Experiment gives Cu2SiTe3 (cubic or tetragonal) a density of 5.47 g/cm³ (300 K). PBEsol gives Cu2SiTe3 [Fdd2, No. 43] an a-axis lattice constant of 8.358 angstrom, a unit cell dimension b of 24.99 angstrom, a lattice parameter c of 11.71 angstrom, a volumetric mass density of 5.843 g/cm^3, a ⟨dNN⟩ of 2.529 angstrom and a smallest interatomic separation of 2.518 angstrom. r²SCAN+rVV10 predicts that a (100)-oriented surface of Ni2Zr2Sc [P4/mbm, No. 127] (10.9 Å film) has a surface formation energy of 2.0 J/m². PBEsol+DMFT predicts that cobalt replacing manganese (Co_Mn) in MnRb2Se2 [Ibam, No. 72] (1 in 6) (remark: not the ground state) has a long-time d-shell moment in the paramagnet (maximum over sites) of 4.784 μ_B and a largest unscreened (instantaneous) d-shell local moment of 4.806 μ_B. HSE06 predicts that a neutral nickel-site vacancy (V_Ni) in Ni2SrSi [Pmmn, No. 59] (32-atom cell) has an electronic DOS in a window of about ±0.4 eV centered on the Fermi energy of 0.337 states/eV per atom. PBEsol predicts that a neutral platinum antisite on the copper site (Pt_Cu) (next to 3 Cu and 9 Pt) in CuPt2 [P3m1, No. 156] (36-atom cell) has an electronic DOS in a window of about ±0.4 eV centered on the Fermi energy of 0.891 states/eV per atom. r2SCAN gives a (100)-oriented surface of BiYLa [P4/nmm, No. 129] (11.5 Å film) a surface formation energy of 1.0 J/m². r2SCAN gives ordered Mg0.5Zn0.5O [Pmmn, No. 59] an atomic volume of 10 A^3/atom. r2SCAN gives the (001) surface of KHSe3 [P-1] (18.9 Å film) a conduction band minimum below the vacuum level of 3.9 eV. optPBE-vdW predicts that the (100) surface of Nb3Ru [Immm] (9.6 Å film) (remark: doubtful: it includes the strain energy of another functional's geometry) has a surface formation energy of 2.8 J/m². r²SCAN+rVV10 gives ordered MoSe0.5Te1.5 [C2/m, No. 12] an atomic volume of 25 A^3/atom. HISS predicts that a (11-20)-oriented surface of Cd3STe2 [P3m1, No. 156] (6.6 Å film) has a theoretical minimum direct band gap of 2.635 eV. PBEsol predicts that Mg5MnS6 [C2/m] has a largest local spin magnetic moment μ_spin of 4.328 μ_B. HSE12s predicts that a (100)-oriented surface of Co2CaB2N [I4/mmm, No. 139] (3.4 Å film) has a largest local spin magnetic moment μ_spin of 1.945 μ_B. r2SCAN gives MoTiSi4 [C2/m, No. 12] an a-axis lattice constant of 13.76 angstrom, a unit cell dimension b of 3.495 angstrom, a lattice parameter c of 7.066 angstrom, a volumetric mass density of 5.009 g/cm^3, a ⟨dNN⟩ of 2.476 angstrom and a conventional unit-cell parameter β of 90.12 degrees. MS0 gives V4W4Sn [Imm2] (remark: doubtful: it includes the strain energy of another functional's geometry) an E_f of 0.0 eV per atom. r2SCAN predicts that AlZnCuPd [F-43m, No. 216] has an E_f of -0.5 eV per atom. PBEsol gives a thin (001)-oriented layer of AlPd8 (about 8 Å thick) an electronic DOS in a window of about ±0.2 eV centered on the Fermi energy of 1.183 states/eV per atom. r2SCAN gives CaP4 [P2_1/c, No. 14] a hole conductivity effective mass (directional harmonic mean) of 0.576 mₑ. LDA predicts that a (010)-oriented surface of Hf3Co2Ge4 [C2/m, No. 12] (4.0 Å film) has an electronic DOS in a window of about ±0.2 eV centered on the Fermi energy of 0.791 states/eV per atom. HSE06 predicts that the (11-20) surface of CrRh3 [P-6m2] (8.0 Å film) has an E_vac − EF of 4.3 eV. HSE06 gives a (11-20)-oriented surface of GaBAs2 [P3m1, No. 156] (14.6 Å film) a surface formation energy of 0.3 J/m². Experimentally, undoped BaTiO3 (tetragonal perovskite) has a band gap of 3.2 eV (approximate value). PBEsol0 gives Pb substituting for Ti (site 1 of 2) in BaTiO3 [C2221] (1 in 6) a theoretical largest Eg near the Fermi energy of 4.402 eV and a theoretical energy of the lowest unoccupied state relative to the highest occupied state of 4.402 eV. r2SCAN predicts that zinc replacing gallium (Zn_Ga) (12-fold site) in Ga5RhLa [P4/mmm, No. 123] (1 in 20) has an electronic DOS in a window of about ±0.4 eV centered on the Fermi energy of 0.313 states/eV per atom. Experimentally, undoped CdGa2O4 (Fd-3m) has a band gap of 3.5 eV (powder, diffuse reflectance). DSH predicts that a neutral oxygen-site vacancy (V_O) in CdGa2O4 (cadmium gallate) [P-42m, No. 111] (28-atom cell) has a theoretical largest Eg near the Fermi energy of 4.078 eV and a theoretical energy of the lowest unoccupied state relative to the highest occupied state of 4.078 eV. HSE06 predicts that Al3Cu2NiZr3 [P31m, No. 157] has an electronic DOS in a window of about ±0.4 eV centered on the Fermi energy of 0.382 states/eV per atom. PBEsol predicts that a neutral tin antisite on the silicon site (Sn_Si) (site 3 of 3) in SnGePbSi5 [Cm, No. 8] (32-atom cell, from the pure elements) has an energy of formation of 0.0 eV. PBEsol predicts that a neutral molybdenum antisite on the phosphorus site (Mo_P) (site 3 of 6) in ordered W0.25Mo0.75P1.5As0.5 [Cm, No. 8] (36-atom cell, from the pure elements) has an energy of formation of 2.8 eV. r²SCAN+rVV10 predicts that a neutral O interstitial in GaB2P3 [Cm] (24-atom cell, from the pure elements) has an energy of formation of -1.7 eV. BEEF-vdW gives barium replacing lanthanum (Ba_La) in Rh2Ti2La [I4/mmm, No. 139] (1 in 5) an electronic DOS in a window of about ±0.4 eV centered on the Fermi energy of 0.950 states/eV per atom. TASK predicts that the (11-20) surface of Hf2InN [R3m] (9.6 Å film) has an E_vac − EF of 3.0 eV. PBEsol predicts that AgNiPd3Sn [R3m] has an E_f of -0.1 eV per atom. PET-OMat-S+D3(BJ) (machine-learned potential) gives lead replacing indium (Pb_In) (site 1 of 4) in ordered InSe0.75S0.25 [R3m, No. 160] (1 in 16) a substitution energy E_sub of 1.1 eV.